DFT results

With optB86b-vdW, we obtain for ordered Cs0.5K0.5AsO2 in C2, no. 5 (keeping the CsKSb2O4 lattice) a calculated direct band gap of 2.531 eV.
With DFT-HSE06, we obtain for Ca2 O1 S1 in R-3m, no. 166 a calculated direct band gap of 4.125 eV.
Calculations on ordered Cd0.5Hg0.25Mg0.25Te in Pmm2, no. 25 with DFT-HSE06 yield a calculated direct band gap of 1.397 eV.
Calculations on MgO in P42/mnm (-1% uniaxial strain along [110]) with LDA (VWN) yield a calculated direct band gap of 3.448 eV. In the lab, unstrained MgO (Fm-3m) shows a band gap of 7.8 eV.
Calculations on γ-Ge3N4 in Fd-3m, no. 227 (-1.5% axial strain in the [111] direction) with DFT-HSE06 yield a calculated direct band gap of 3.378 eV.
With SCAN0, we obtain for Hf1 Mg2 O4 in Imma, no. 74 a calculated direct band gap of 7.007 eV.
With DFT-PBEsol, we obtain for Ta2O5 in Cmmm (at 6 GPa) a calculated direct band gap of 2.740 eV. When Ta2O5 (Amm2) at ambient pressure is measured, the band gap is 4.0 eV (powder, diffuse reflectance).
Calculations on KBiSSe in R3m with GW (G0W0 from r2SCAN) yield a calculated direct band gap of 2.507 eV.
With HISS, we obtain for CuAu-ordered CuInS2 in P-4m2 (+1% biaxial strain in the (001) plane) a calculated direct band gap of 1.733 eV, a strain energy of 1.150 meV per atom and a direction-averaged in-plane stress σ_ip (positive for tension) of 0.863 GPa. In the lab, unstrained CuInS2 (I-42d) shows a band gap of 1.5 eV (optical absorption and thermoreflectance).
With PBEsol0, we obtain for ordered PbHg0.5Zn1.5Te3 in P3m1, no. 156 a calculated direct band gap of 1.757 eV.
With DFT-PBEsol, we obtain for ordered In0.25Al0.75P0.5As0.5 in R3m, no. 160 (+2% biaxial strain parallel to (0001), zero out-of-plane strain) a calculated direct band gap of 1.392 eV.
Calculations on Pb1 S2 Zn1 in Pmn2_1, no. 31 with AK13 yield a calculated direct band gap of 1.961 eV.
Calculations on Ca1 Cd1 K2 Sb2 in P-4m2, no. 115 with DFT-HSE06 yield a calculated direct band gap of 1.325 eV.
With DFT-PBEsol, we obtain for wolframite-type InTaO4 (-0.5% axial strain in the [010] direction) a calculated direct band gap of 3.825 eV.
Calculations on MgCd4S2Se3 in Imm2 (-1.5% biaxial strain in the (001) plane) with r2SCAN0 yield a calculated direct band gap of 2.892 eV.
With DD-RSH-CAM, we obtain for BaSr2CaSe4 in P2/m (-3% uniaxial strain along [100], other dimensions held) a calculated direct band gap of 3.454 eV.
With r2SCANh, we obtain for KLaCs2I6 in R3 a calculated direct band gap of 4.724 eV.
With PBEsol+D3(BJ), we obtain for Ag2 Cl4 Zn1 in I-4, no. 82 a calculated direct band gap of 1.988 eV.
With AM05, we obtain for Bi1 Ca2 Cd2 P2 Sb1 Sr2 in Cm, no. 8 (keeping the Sr2Ca2Mg2P2BiSb lattice) a calculated direct band gap of 0.308 eV.
Calculations on Mg1 Se2 in Pnnm, no. 58 with r2SCAN+rVV10 yield a calculated direct band gap of 1.543 eV.
Calculations on Bi1 Nb1 O4 in Cmc2_1, no. 36 ((001) biaxial strain, ε = +1%) with r2SCAN+D3(BJ) yield a calculated direct band gap of 3.130 eV. As measured, unstrained Bi1 Nb1 O4 (P-1) has a band gap of 3.36 eV (powder, diffuse reflectance).
With DFT-HSE06, we obtain for AgCd2InS4 in I-42m a calculated direct band gap of 1.765 eV.
With HSE06+D3(BJ), we obtain for cubic HgF2 a calculated direct band gap of 2.859 eV.
With DFT (LDA), we obtain for SrMg2Bi2 in P-3m1 a calculated direct band gap of 0.522 eV.